First-principles data

With DFT-PBE, we obtain for YBCO (Ba2YCu3O7) an isotropic modulus of rigidity of 53.9 GPa, an effective isotropic Young modulus Y of 139 GPa, a polycrystalline Poisson's ratio ν of 0.289, a C11 of 210 GPa, a C12 of 116 GPa and a C13 of 60.3 GPa. As measured, it has a shear modulus of 63.09 GPa (powder, 0 K, ultrasonic pulse-echo), a Young's modulus of 189 GPa (orthorhombic, 300 K, TSMG-textured, AFM force spectroscopy) and a Poisson's ratio of 0.26.

Calculations on Nb₄AlC₃ (No. 194) with AM05 yield an isotropic modulus of rigidity of 158 GPa, an effective isotropic Young modulus Y of 385 GPa, a polycrystalline Poisson's ratio ν of 0.222, a C11 of 454 GPa, a C12 of 132 GPa and a C13 of 138 GPa. When it is measured, the shear modulus is 127 GPa (413 MAX phase), the Young's modulus is 306 GPa and the Poisson's ratio is 0.2 (413 MAX phase).

With HSE06+D3, we obtain for antifluorite beryllium carbide an isotropic modulus of rigidity of 270 GPa, an effective isotropic Young modulus Y of 578 GPa, a polycrystalline Poisson's ratio ν of 0.0709, a C11 of 643 GPa, a C12 of 15.1 GPa and a C13 of 15.1 GPa. Measurements on Be2C (Fm-3m) find a Young's modulus of 314.4 GPa (CaF2 type) and a Poisson's ratio of 0.1.

With OFR2, we obtain for MAX-phase Ti₂GaN an isotropic modulus of rigidity of 118 GPa, an effective isotropic Young modulus Y of 290 GPa, a polycrystalline Poisson's ratio ν of 0.224, a C11 of 330 GPa, a C12 of 89.2 GPa and a C13 of 108 GPa.

With DFT-HSE06, we obtain for orthorhombic LaGaO3 (Pnma) an isotropic modulus of rigidity of 89.5 GPa, an effective isotropic Young modulus Y of 230 GPa, a polycrystalline Poisson's ratio ν of 0.285, a C11 of 269 GPa, a C12 of 111 GPa and a C13 of 114 GPa.

With r²SCAN+D4, we obtain for V2AlC MAX phase (P63/mmc) an isotropic modulus of rigidity of 141 GPa, an effective isotropic Young modulus Y of 339 GPa, a polycrystalline Poisson's ratio ν of 0.202, a C11 of 360 GPa, a C12 of 91.1 GPa and a C13 of 113 GPa. In experiments on it, the shear modulus is 116 GPa, the Young's modulus is 283 GPa (211 MAX phase) and the Poisson's ratio is 0.2 (211 MAX phase).

Calculations on CaWO4 (I41/a) with optB88-vdW yield an isotropic modulus of rigidity of 36.9 GPa, an effective isotropic Young modulus Y of 96.3 GPa, a polycrystalline Poisson's ratio ν of 0.307, a C11 of 149 GPa, a C12 of 65.4 GPa and a C13 of 48.3 GPa. Measurements on it find a shear modulus of 37.23 GPa (tetragonal, 293 K, Hill average of measured adiabatic single-crystal elastic constants), a Young's modulus of 96 GPa, a Poisson's ratio of 0.299 (tetragonal, 293 K, Hill average of single-crystal elastic constants), a C11 of 146 GPa (tetragonal, single crystal, 298 K), a C12 of 61 GPa (scheelite, single crystal, 298 K) and a C13 of 56.17 GPa (300 K, ultrasound velocities).

With DFT-PBE, we obtain for chalcopyrite cadmium silicon phosphide an isotropic modulus of rigidity of 39.3 GPa, an effective isotropic Young modulus Y of 100 GPa, a polycrystalline Poisson's ratio ν of 0.276, a C11 of 115 GPa, a C12 of 52.7 GPa and a C13 of 59.2 GPa.

Calculations on langasite-type CTGS with DFT-r2SCAN yield an isotropic modulus of rigidity of 40.7 GPa, an effective isotropic Young modulus Y of 109 GPa, a polycrystalline Poisson's ratio ν of 0.339, a C11 of 161 GPa, a C12 of 78.8 GPa and a C44 of 32.6 GPa. In the lab, it shows a C11 of 159.8 GPa (4.2 K, ultrasonic pulse-echo), a C12 of 83.15 GPa (4.2 K, ultrasonic pulse-echo) and a C44 of 41.7 GPa (296 K, at constant electric field).

Calculations on rock-salt LaS (Fm-3m) with PBE0 yield an isotropic modulus of rigidity of 42.1 GPa, an effective isotropic Young modulus Y of 109 GPa, a polycrystalline Poisson's ratio ν of 0.293, a C11 of 204 GPa, a C12 of 29.6 GPa and a C13 of 29.6 GPa.

Calculations on dicalcium nitride (Ca₂N) (No. 166) with vdW-DF3-opt2 yield an isotropic modulus of rigidity of 16.6 GPa, an effective isotropic Young modulus Y of 43.3 GPa, a polycrystalline Poisson's ratio ν of 0.306, a C11 of 106 GPa, a C12 of 29.1 GPa and a C13 of 6.9 GPa.

With r²SCAN+D3, we obtain for NaSi₃BO₈ (No. 2) an isotropic modulus of rigidity of 51.4 GPa, an effective isotropic Young modulus Y of 127 GPa, a polycrystalline Poisson's ratio ν of 0.233, a C11 of 232 GPa, a C12 of 14.1 GPa and a C13 of 52.4 GPa.

With PBE+D3, we obtain for wolframite-type MgWO4 (P2/c) an isotropic modulus of rigidity of 63.4 GPa, an effective isotropic Young modulus Y of 166 GPa, a polycrystalline Poisson's ratio ν of 0.305, a C11 of 219 GPa, a C12 of 97.1 GPa and a C13 of 97.8 GPa.

Calculations on GdVO4 (I41/amd) with optB86b-vdW yield an isotropic modulus of rigidity of 45.6 GPa, an effective isotropic Young modulus Y of 122 GPa, a polycrystalline Poisson's ratio ν of 0.342, a C11 of 233 GPa, a C12 of 45.9 GPa and a C13 of 82.1 GPa.

With B3LYP, we obtain for IrAs3 (Im-3) an isotropic modulus of rigidity of 93.2 GPa, an effective isotropic Young modulus Y of 225 GPa, a polycrystalline Poisson's ratio ν of 0.207, a C11 of 261 GPa, a C12 of 61.6 GPa and a C13 of 61.6 GPa.

Calculations on scheelite-type barium tungstate with MS2 yield an isotropic modulus of rigidity of 24.9 GPa, an effective isotropic Young modulus Y of 65.8 GPa, a polycrystalline Poisson's ratio ν of 0.322, a C11 of 95.9 GPa, a C12 of 55.8 GPa and a C13 of 43.4 GPa.

Calculations on CeRhAs (No. 62) with optB88-vdW yield an isotropic modulus of rigidity of 30.3 GPa, an effective isotropic Young modulus Y of 83.0 GPa, a polycrystalline Poisson's ratio ν of 0.369, a C11 of 110 GPa, a C12 of 61.0 GPa and a C13 of 79.5 GPa.

Calculations on rocksalt rubidium bromide (No. 225) with vdW-DF-cx yield an isotropic modulus of rigidity of 6.68 GPa, an effective isotropic Young modulus Y of 17.1 GPa, a polycrystalline Poisson's ratio ν of 0.279, a C11 of 33.5 GPa, a C12 of 2.6 GPa and a C13 of 2.6 GPa. Measurements on RbBr (Fm-3m) find a shear modulus of 6.46 GPa (rock salt, single crystal, 295 K, Hill average of single-crystal constants, ultrasonic pulse), a Young's modulus of 17 GPa (polycrystal, 298 K), a Poisson's ratio of 0.296 (298 K, adiabatic, Hill average of single-crystal elastic constants, ultrasonic), a C11 of 31.57 GPa (NaCl structure, single crystal, 298 K, adiabatic, ultrasonic) and a C12 of 4.8 GPa (single crystal).

Calculations on magnetite (iron(II,III) oxide) with revPBE yield an isotropic modulus of rigidity of 51.7 GPa, an effective isotropic Young modulus Y of 140 GPa, a polycrystalline Poisson's ratio ν of 0.354, a C11 of 218 GPa, a C12 of 130 GPa and a C13 of 130 GPa. In experiments on it, the shear modulus is 55.5 GPa (ultrasonic interferometry in a multi-anvil press), the Young's modulus is 230 GPa (cubic, polycrystal, 293 K, isotropic average from single-crystal data), the Poisson's ratio is 0.27, the C11 is 273 GPa (magnetite, single crystal, 298 K) and the C12 is 108 GPa (magnetite, spinel, single crystal, 298 K).

Calculations on θ-CuAl2 (I4/mcm) with vdW-DF-cx yield an isotropic modulus of rigidity of 42.2 GPa, an effective isotropic Young modulus Y of 112 GPa, a polycrystalline Poisson's ratio ν of 0.322, a C11 of 185 GPa, a C12 of 67.0 GPa and a C13 of 60.0 GPa. Measurements on CuAl2 (I4/mcm) find a shear modulus of 41.4 GPa (4.2 K, ultrasonic pulse-echo), a Young's modulus of 109.9 GPa (theta phase, 4.2 K, pulse-echo-overlap ultrasound) and a Poisson's ratio of 0.34.

With optB88-vdW, we obtain for Cs2HgCl4 (Pnma) an isotropic modulus of rigidity of 3.58 GPa, an effective isotropic Young modulus Y of 9.86 GPa, a polycrystalline Poisson's ratio ν of 0.379, a C11 of 35.9 GPa, a C12 of 9.4 GPa and a C13 of 7.9 GPa.

Calculations on molybdenum (Mo) (No. 229) with rVV10 yield an isotropic modulus of rigidity of 119 GPa, an effective isotropic Young modulus Y of 308 GPa, a polycrystalline Poisson's ratio ν of 0.297, a C11 of 448 GPa, a C12 of 156 GPa and a C13 of 156 GPa. As measured, it has a shear modulus of 125 GPa (bcc, polycrystal), a Young's modulus of 331 GPa (298 K), a Poisson's ratio of 0.3 (bcc, 298 K), a C11 of 464.8 GPa (298 K, ultrasonic pulse superposition) and a C12 of 176 GPa (single crystal, 293 K, ultrasonic).

Calculations on zincblende copper(I) bromide with DFT-PBE yield an isotropic modulus of rigidity of 12.2 GPa, an effective isotropic Young modulus Y of 33.5 GPa, a polycrystalline Poisson's ratio ν of 0.370, a C11 of 52.0 GPa, a C12 of 38.5 GPa and a C13 of 38.5 GPa. Experimentally, it has a C11 of 43.5 GPa and a C12 of 34.9 GPa.

With PBE+D3, we obtain for chromium germanium carbide MAX phase (No. 194) an isotropic modulus of rigidity of 97.1 GPa, an effective isotropic Young modulus Y of 251 GPa, a polycrystalline Poisson's ratio ν of 0.294, a C11 of 310 GPa, a C12 of 138 GPa and a C13 of 145 GPa. Experimentally, it has a shear modulus of 80 GPa (211 MAX phase), a Young's modulus of 200 GPa (polycrystal) and a Poisson's ratio of 0.29 (ultrasound).

With DFT (LDA), we obtain for wulfenite (PbMoO4) (I41/a) an isotropic modulus of rigidity of 27.8 GPa, an effective isotropic Young modulus Y of 75.1 GPa, a polycrystalline Poisson's ratio ν of 0.350, a C11 of 126 GPa, a C12 of 83.2 GPa and a C13 of 59.8 GPa. Experiment gives it a shear modulus of 24 GPa, a Young's modulus of 66 GPa, a Poisson's ratio of 0.35, a C11 of 109.2 GPa (single crystal), a C12 of 68.3 GPa (experiment of Coquin 1971) and a C13 of 50.7 GPa (experiment of Gabrielyan 1975).

With DFT-r2SCAN, we obtain for beryllium (Be) (No. 194) an isotropic modulus of rigidity of 168 GPa, an effective isotropic Young modulus Y of 348 GPa, a polycrystalline Poisson's ratio ν of 0.0370, a C11 of 330 GPa, a C12 of 27.5 GPa and a C13 of 2.9 GPa. Measurements on Be (P63/mmc) find a shear modulus of 140 GPa (293 K), a Young's modulus of 290 GPa (293 K), a Poisson's ratio of 0.08 (I-70-A optical grade), a C11 of 292.3 GPa (single crystal, 298 K, adiabatic), a C12 of 26.7 GPa (hcp, single crystal, 298 K) and a C13 of 14 GPa (hcp, single crystal).

Calculations on cubic perovskite potassium manganese fluoride with r²SCAN+D3 yield an isotropic modulus of rigidity of 31.6 GPa, an effective isotropic Young modulus Y of 82.5 GPa, a polycrystalline Poisson's ratio ν of 0.307, a C11 of 130 GPa, a C12 of 42.0 GPa and a C13 of 42.0 GPa. In the lab, KMnF3 (Pm-3m) shows a shear modulus of 30.96 GPa (perovskite, single crystal, 298 K, Hill average of single-crystal constants, ultrasonic pulse), a Poisson's ratio of 0.294 (perovskite, single crystal, 298 K, Hill average of single-crystal constants, ultrasonic pulse), a C11 of 114.6 GPa (cubic, single crystal, Brillouin scattering) and a C12 of 40.5 GPa (cubic, single crystal, Brillouin scattering).

With r²SCAN+rVV10, we obtain for PbFCl-type barium fluorochloride an isotropic modulus of rigidity of 22.0 GPa, an effective isotropic Young modulus Y of 57.6 GPa, a polycrystalline Poisson's ratio ν of 0.308, a C11 of 81.3 GPa, a C12 of 28.7 GPa and a C13 of 40.1 GPa. In experiments on it, the C11 is 71.9 GPa (sound velocities), the C12 is 28.2 GPa (sound velocities) and the C13 is 31.9 GPa (sound velocities).

With BLYP, we obtain for rhombohedral Bi (R-3m) an isotropic modulus of rigidity of 6.24 GPa, an effective isotropic Young modulus Y of 16.3 GPa, a polycrystalline Poisson's ratio ν of 0.306, a C11 of 48.6 GPa, a C12 of 16.1 GPa and a C13 of 9.6 GPa. Measurements on it find a shear modulus of 12.4 GPa (rhombohedral), a Young's modulus of 32 GPa (rhombohedral), a Poisson's ratio of 0.33 (α-As type), a C11 of 63.5 GPa (single crystal, 301 K, adiabatic), a C12 of 24.7 GPa (single crystal, 301 K, adiabatic) and a C13 of 24.7 GPa (single crystal, 295 K).

With OFR2, we obtain for ytterbium arsenide (YbAs) (No. 225) an isotropic modulus of rigidity of 36.6 GPa, an effective isotropic Young modulus Y of 92.7 GPa, a polycrystalline Poisson's ratio ν of 0.267, a C11 of 167 GPa, a C12 of 15.8 GPa and a C13 of 15.8 GPa. Measurements on it find a C11 of 250.5 GPa (NaCl structure, single crystal, Brillouin scattering) and a C12 of 147.8 GPa (NaCl structure, single crystal, Brillouin scattering).

With r²SCAN0, we obtain for lead hafnate (PbHfO₃) (No. 55) an isotropic modulus of rigidity of 83.0 GPa, an effective isotropic Young modulus Y of 208 GPa, a polycrystalline Poisson's ratio ν of 0.250, a C11 of 205 GPa, a C12 of 86.9 GPa and a C13 of 65.4 GPa.

With vdW-DF-cx, we obtain for diamond cubic Si (Fd-3m) an isotropic modulus of rigidity of 61.8 GPa, an effective isotropic Young modulus Y of 152 GPa, a polycrystalline Poisson's ratio ν of 0.227, a C11 of 155 GPa, a C12 of 61.3 GPa and a C13 of 61.3 GPa. In the lab, it shows a shear modulus of 66.5 GPa, a Young's modulus of 162 GPa, a Poisson's ratio of 0.28 (298 K), a C11 of 165.7 GPa (single crystal, 293 K, ultrasonic), a C12 of 63.9 GPa (diamond, single crystal, pure) and a C13 of 63.9 GPa (single crystal, literature standard; sample axes, axes 1 and 2 not cube axes).